[the Hubbard-I limit (on PBEsol, with multiplets scaled to measurement)] DyAlO₃ perovskite: valence state of the f-block ion (Hubbard-I limit) = 3, energy to transfer an electron from the valence band to the f shell (Hubbard-I) = 5.7 eV